DFT results

At the DFT (LDA) level, the LaRu2Ge2(100) surface [I4/mmm] (d_slab = 4.3 Å) shows a DOS within ~0.2 eV of EF of 1.042 states/eV per atom.
At the PET-OMat-S (machine-learned potential) level, a substitutional Ge impurity at the C site (GeC) (next to 1 Mo and 3 Si) in WMoSi3C5 [R3m] (substituted fraction x = 1/20) shows a substitutional energy of 2.5 eV.
According to DFT-PBEsol, Ni substituting for Pt in CaPtGe [Imm2] (1 in 8) has a DOS within ~0.4 eV of EF of 0.400 states/eV per atom.
Experiment gives undoped SnBr2 (Pnma) a band gap of 3.4 eV (powder, 300 K, diffuse reflectance). At the DD-RSH-CAM level, a neutral Br vacancy (2-fold site) in SnBr2 [Pnma] (24-atom cell) shows a computed largest energy gap near the Fermi level of 1.617 eV, a computed occupied-unoccupied gap of 1.278 eV, a total spin moment per cell of 1 μ_B and a maximum site-projected spin moment of 0.189 μ_B.
According to DFT-HSE06, a substitutional Zr impurity at the Hf site (ZrHf) in Hf2Ni3Cu4 [C2/m] (substituted fraction x = 1/8) (remark: doubtful: it includes the strain energy of another functional's geometry) has a substitutional energy of 0.0 eV.
At the r²SCAN-L level, a neutral missing S atom (VS) (site 4 of 4) in W3MoS4Se2Te2 [P3m1] (pure-element reservoirs, 36-atom supercell) (remark: doubtful: it includes the strain energy of another functional's geometry) shows an E_f of 3.6 eV.
At the DFT-r2SCAN level, the PdCu3Ga3(0001) surface [P6_3/m] (d_slab = 8.3 Å) shows an average nearest-neighbor distance of 2.561 Å, a film thickness (nucleus to nucleus) of 6.612 Å and a shortest interatomic distance of 2.533 Å.
At the DFT-HSE06 level, a substitutional Ag impurity at the Au site (AgAu) (site 6 of 7) in Pd2Au7CuSn6 [Pm] (substituted fraction x = 1/14) shows a substitutional energy of 0.1 eV.
At the DFT-PBEsol level, a neutral missing Ag atom (VAg) (16-fold site) in Pd7Ag6 [R-3m] (52-site supercell, μ_Pd at the Pd-rich limit) shows an E_f of 1.8 eV.
At the DFT-r2SCAN level, CuNiCo6Al4 [I4/mmm] (remark: doubtful) shows an elastic Debye temperature θD of 529.6 K.
According to DFT-r2SCAN, the Sc2ZrN3(001) surface [Immm] (d_slab = 19.1 Å) has an electron work function of 2.1 eV.
According to r²SCAN+D3(BJ), Ga3Al2N2P3 [I-4m2] has a computed lowest direct band-gap energy E_dir of 0.377 eV.
At the SOGGA level, a neutral missing Pt atom (VPt) in ZrMnPt2 [P4/mmm] (32-atom simulation cell) shows a DOS within ~0.4 eV of EF of 0.597 states/eV per atom, a spin polarisation near the Fermi level of -75.91 %, a total spin moment per cell of 23.19 μ_B and a maximum site-projected spin moment of 3.159 μ_B.
According to DFT-PBEsol, Hf2Zr3Rh3 [Immm] has a cell length a of 3.385 Å, a length of lattice vector b of 4.666 Å, a c of 18.36 Å, a mass density of 10.76 g cm⁻³, an average nearest-neighbor distance of 2.773 Å and a shortest interatomic distance of 2.769 Å.
According to DFT-PBEsol, Y2ZnAuAl4 [Pm] has a V/N of 19 Å³ per atom.
At the MACE-MPA-0 (machine-learned potential) level, BaPd8P2 [C2/m] shows a V/N of 17 Å³ per atom.